formula, symmetry, system, method, remark, result, expt.
CdHg4Se5, #119, -, HSEsol, -, mean atomic volume 28.3 A^3/atom, -
GeO9V3, #9, -, HSE, -, "κ-weighted median phonon MFP (HSE06, BTE, 300 K) 7.6 nm; 4ph share of the total scattering rate of heat-carrying phonons at 300 K (HSE06 phonon BTE) 34.0 %", -
Mg3NiRh2, #65, "(100) face, ISPIN = 1", GGA-PBEsol, -, vacuum work function 4.16 eV, -
Bi2Cd, #98, -, r2SCAN+rVV10, -, G 8 GPa; E 23 GPa, -
N4NiTi6, #63, -, r²SCAN, -, total magnetic moment per atom 0.00 μ_B/atom, -
Cs2S3 (dicesium trisulfide), #36, -, HSE06+D3, -, total magnetic moment per atom 0.00 μ_B/atom, -
MnAsO4·H2O, C2/c, -, r2SCAN+U, -, E_form -1.52 eV atom⁻¹, -
O6Sc3V, #206, "gap: own, wavelength: 589, thickness: 50", "r2SCAN+U with independent particles and r2SCAN+U's gap, where absorption reaches 1 per μm", -, photon energy at which the absorption coefficient reaches 1 μm⁻¹ 1.82 eV, -
As4BaTh3, #194, -, r2SCAN+rVV10, -, total magnetic moment per atom 0.00 μ_B/atom, -
Y2GeO5 (yttrium oxyorthogermanate), #15, -, r²SCAN, -, mean atomic volume 14.1 A^3/atom, "volume 14.09 Å³/atom (300 K, diffraction)"
K2SnTe4Zn, #121, -, r²SCAN, -, "BTE-calculated LTC along the a axis at 300 K using r2SCAN 0.72 W/m-K; BTE-calculated b-direction phonon thermal conductivity κ_ph at 300 K in r2SCAN 0.72 W/m-K; lattice thermal conductivity along [001] at 300 K obtained by solving the BTE with r2SCAN force constants 2.19 W/m-K; phonon mean free path at which the normalized cumulative κ_L reaches 0.5 (BTE with r2SCAN, T = 300 K) 15.9 nm; Tr(κ_L)/3 of the isotopically pure material at 300 K (BTE, r2SCAN functional) 1.23 W/m-K; four-phonon scattering fraction for heat-carrying modes at 300 K from the Boltzmann transport equation with r2SCAN 13.9 %", -
Co4FeMn5, #123, -, r²SCAN, -, mean atomic volume 11.9 A^3/atom, -
BiSbO4 (bismuth antimonate), #2, (001) face, r²SCAN, -, VBM depth below vacuum 5.84 eV, -
Pr2Th3, #166, -, rev-vdW-DF2, 4f moments left out, total magnetic moment per atom 0.00 μ_B/atom, -
Al9Ni4Y11, #65, -, r²SCAN, -, D_calc 4.67 g cm⁻³; energy relative to competing phases 7 meV per atom; cohesive energy E_c 4.51 eV atom⁻¹; electronic density of states at the Fermi level N(E_F) 0.46 per eV per atom, -
PSbSnZn, #9, -, "a photodiode's simulation (drift-diffusion, with HSE06's gap and AMSET on r2SCAN's bands)", -, PD bandwidth 8.55 GHz; efficiency-bandwidth product 8.55 GHz; saturation current density J_sat 1430.5 A/cm²; quantum efficiency under 355 nm illumination 100 %, -
GeSSc2, #166, -, r²SCAN, -, mean atomic volume 19.5 A^3/atom, -
NiAs-type TiSb, P63/mmc, -, r2SCAN+rVV10, -, D_calc 6.46 g cm⁻³; energy relative to competing phases -36 meV per atom; cohesive energy E_c 4.44 eV atom⁻¹; electronic density of states at the Fermi level N(E_F) 0.76 per eV per atom, -
Sr3LaNb3O12, R3, -, r2SCAN+rVV10, -, compression modulus 133 GPa, -
CaGaSn, P63/mmc, -, "the Boltzmann equation for a metal (on r2SCAN's electron-phonon coupling, with PBEsol's spin-orbit correction)", -, "electron MFP at 300 K (r²SCAN, incl. SOC correction if any) 23.4 nm; resistivity due to phonon scattering at 300 K, calculated with the r2SCAN functional and any correction for spin-orbit interaction 45.66 uOhm cm; electrical resistivity of a square nanowire 8 nm wide at 300 K (r2SCAN, with any SOC correction) 101.7 uOhm cm; Drude relaxation time at 300 K (r2SCAN, with any spin-orbit correction) 37.9 fs; electrical resistivity anisotropy ratio (max/min) 1.42; electrical resistivity due to phonon scattering at 300 K along the least resistive direction 36.60 uOhm cm", -
Al3RhZr2, #166, (02-21) face, r²SCAN, -, vacuum work function 3.98 eV, -
AlSe (aluminum monoselenide), #160, -, HSE, -, calculated E_g^dir 3.05 eV, -
Ag2BeSiTe4, I-42m, "temperature: 900, bands: hse06, carriers: holes, doping: 19", perturbation theory (r2SCAN), -, high-frequency dielectric constant used as input to AMSET 9.5, -
Pb5Te6, C2/m, -, "the Boltzmann equation for a metal (r2SCAN, scaled by Ziman's formula, with PBEsol's spin-orbit correction)", -, phonon contribution to the resistivity at 77 K from Ziman's formula with the r2SCAN functional and any spin-orbit coupling (SOC) correction 62.62 uOhm cm, -